compound & space group & system & theory & result & measured \\
\hline
rhombohedral Fe$_2$BiLaO$_6$ & #155 & at 7.5 GPa & DFT (PBEsol) & spin polarization near the Fermi level -63.92 %; maximum local spin moment 2.451 μB & - \\
trigonal NaInCl$_4$ (sodium tetrachloroindate) & #156 & - & PBE+D3(BJ) & conduction-band effective mass 0.29 mₑ & - \\
rhombohedral SnGeBi$_2$Te$_5$ & #160 & - & DFT-LDA & elastic modulus C$_{44}$ 14.04 GPa & - \\
tetragonal CrCuBaYO$_5$ & #99 & - & PET-OMat-S (machine-learned potential) & incompressibility 103 GPa & - \\
CsCl-type cesium iodide & - & - & GW (G0W0@LDA) & calculated band gap 5.5 eV & band gap 6.14 eV (at 9 K, by three-photon spectroscopy, on a single crystal) \\
LaCeCu2Sn2 & P-3m1 & +3% biaxial strain in the (11-20) plane, other dimensions held & MACE-MPA-0 (machine-learned potential) & strain energy E$_s$ 17.75 meV/atom; ⟨σ$_∥$⟩ (tension positive) 3.638 GPa & - \\
tetragonal AlAg$_2$Ru$_2$As & #99 & - & DFT (PBEsol) & density of electronic states g(E) within roughly 0.2 eV on either side of the Fermi level 0.918 states/eV per atom & - \\
Suzuki-type CoLi$_6$Cl$_8$ & - & -0.8% biaxial strain in the (111) plane & DFT (PBEsol) & maximum local spin moment 2.420 μB; strain energy E$_s$ 0.449 meV/atom; ⟨σ$_∥$⟩ (tension positive) -0.520 GPa & - \\